DFT results

Pd3P2S8 (P-3m1) by r2SCAN0 → volume per atom 24 Å^3/atom; vs experiment: volume 22.54 Å³/atom (diffraction)
orthorhombic Ba$_{2}$SiO$_{4}$ (Pnma) by vdW-DF2 → volume per atom 17 Å^3/atom; vs experiment: volume 15.84 Å³/atom (diffraction)
demicheleite-(Cl) (BiSCl) by LDA → volume per atom 24 Å^3/atom; vs experiment: volume 25.79 Å³/atom (diffraction)
c-Zr$_{3}$N$_{4}$ (I-43d) by BLYP → volume per atom 12 Å^3/atom; vs experiment: volume 10.94 Å³/atom (diffraction)
SmRh$_{2}$ (Fd-3m) by BLYP → volume per atom 19 Å^3/atom; vs experiment: volume 17.86 Å³/atom (diffraction)
AgPd(IO$_{3}$)$_{3}$ (P-1) by r2SCAN+rVV10 → volume per atom 15 Å^3/atom; vs experiment: volume 15.61 Å³/atom (173 K, diffraction)
tetragonal Mn2Sb (P4/nmm) by LDA → volume per atom 14 Å^3/atom; vs experiment: volume 18.17 Å³/atom (diffraction)
Sr$_{2}$SnS$_{3}$F$_{2}$ (Pnma) by RPBE → volume per atom 23 Å^3/atom; vs experiment: volume 20.79 Å³/atom (diffraction)
hcp Re (P63/mmc) by PBE+D3 → volume per atom 15 Å^3/atom; vs experiment: volume 14.71 Å³/atom (diffraction)
C15 MgCu$_{2}$ by MACE-MPA-0 (a learned potential that was trained on PBE), at its own relaxed structure and not DFT's → volume per atom 15 Å^3/atom; vs experiment: volume 14.42 Å³/atom (diffraction)
alpha-Na2B4O7 (P-1) by PBE+D3 → volume per atom 11 Å^3/atom; vs experiment: volume 10.13 Å³/atom (diffraction)
CsCl-type CsBr (Pm-3m) by PBEsol → volume per atom 38 Å^3/atom